DFT results

When the lithium ruthenium niobium oxide Li$_{2}$RuNbO$_{6}$ (R3) is calculated with DFT (r2SCAN), the maximum magnetic moment on an individual atom is 1.44 Bohr magnetons, the magnetization is 0.00 T and the E(lowest non-FM order) − E(FM) is -48 meV per magnetic atom.
We ran DFT (r2SCAN) on the manganese germanide MnGe (P6$_{3}$/mmc) and found that its maximum magnetic moment on an individual atom is 3.32 Bohr magnetons, its magnetization is 1.10 T and its magnitude of the spin polarisation of the Fermi-level density of states is 25 %. Experimentally, MnGe (B20, P213) has a saturation moment per atom of 0.95 μB (in a saturating field, 5 K, approximate; field-induced technical saturation above about 13 T, helimagnet, magnetization curves). Experimentally, MnGe (P213) has an ordered moment of 1.81 μB (for Mn, in a model of a helix of constant moment, at 1.8 K, by neutron diffraction, on a powder).
We ran DFT (r2SCAN) on intermetallic Fe$_{4}$Co$_{3}$Al (Im$\bar{3}$m) and found that its maximum magnetic moment on an individual atom is 2.94 Bohr magnetons, its magnetization is 2.09 T, its magnitude of the spin polarisation of the Fermi-level density of states is 71 % and its E(lowest non-FM order) − E(FM) is 158 meV per magnetic atom.
When the copper cobalt oxide Cu$_{2}$Co$_{9}$O$_{11}$ (I$\bar{4}$m2) is calculated with r2SCAN+U (remark: the magnetic order is undecided), the maximum magnetic moment on an individual atom is 2.49 Bohr magnetons, the magnetization is 0.09 T, the magnitude of the spin polarisation of the Fermi-level density of states is 100 % and the E(lowest non-FM order) − E(FM) is -56 meV per magnetic atom.
We ran DFT (r2SCAN) on USbS (P4/nmm) (remark: the magnetic order is undecided) and found that its maximum magnetic moment on an individual atom is 2.54 Bohr magnetons, its magnetization is 0.44 T, its magnitude of the spin polarisation of the Fermi-level density of states is 73 % and its E(lowest non-FM order) − E(FM) is 1 meV per magnetic atom.
We ran DFT (r2SCAN) on the strontium manganese zinc germanide Sr$_{5}$Mn$_{5}$Zn$_{4}$Ge$_{10}$ (I$\bar{4}$) and found that its maximum magnetic moment on an individual atom is 3.93 Bohr magnetons, its magnetization is 0.48 T, its magnitude of the spin polarisation of the Fermi-level density of states is 34 % and its E(lowest non-FM order) − E(FM) is 6 meV per magnetic atom.
When intermetallic Co$_{2}$Ni$_{3}$Ga$_{6}$ (P4/mmm) is calculated with DFT (r2SCAN), the maximum magnetic moment on an individual atom is 1.01 Bohr magnetons, the magnetization is 0.00 T, the magnitude of the spin polarisation of the Fermi-level density of states is 0.0 % and the E(lowest non-FM order) − E(FM) is -21.8 meV per magnetic atom.
We ran DFT (r2SCAN) on the lanthanum copper oxide La$_{2}$CuO$_{4}$ (P6/mmm) and found that its maximum magnetic moment on an individual atom is 0.54 Bohr magnetons, its magnetization is 0.10 T, its magnitude of the spin polarisation of the Fermi-level density of states is 100 % and its E(lowest non-FM order) − E(FM) is 6 meV per magnetic atom. Experimentally, La2CuO4 (Cmce) has an ordered moment of 0.5 μB (for Cu, neutron diffraction).
We ran DFT-PBE on Ti3Mn6ZnAl2 (Immm) and found that its maximum magnetic moment on an individual atom is 2.05 Bohr magnetons, its magnetization is 0.71 T, its magnitude of the spin polarisation of the Fermi-level density of states is 77 % and its E(lowest non-FM order) − E(FM) is 49 meV per magnetic atom.
We ran DFT (r2SCAN) on Mn$_{2}$SiO$_{4}$ (Pc) and found that its maximum magnetic moment on an individual atom is 3.96 Bohr magnetons, its magnetization is 0.00 T and its E(lowest non-FM order) − E(FM) is -126.8 meV per magnetic atom. Measurements on Mn2SiO4 (tephroite, Pnma) find an ordered moment of 2.56 μB (single crystal, for Mn, 20 K, M1 site, antiferromagnetic component, in applied magnetic field, polarized neutron diffraction).
We ran DFT (r2SCAN) on the europium gold oxide Eu$_{3}$AuO$_{6}$ (P$\bar{1}$) and found that its maximum magnetic moment on an individual atom is 5.99 Bohr magnetons, its magnetization is 1.47 T and its E(lowest non-FM order) − E(FM) is 4 meV per magnetic atom.
When the cobalt sulfide CoS (P4$_{2}$/mmc) is calculated with DFT (r2SCAN), the maximum magnetic moment on an individual atom is 1.78 Bohr magnetons, the magnetization is 0.00 T, the magnitude of the spin polarisation of the Fermi-level density of states is 0.0 % and the E(lowest non-FM order) − E(FM) is -93.5 meV per magnetic atom.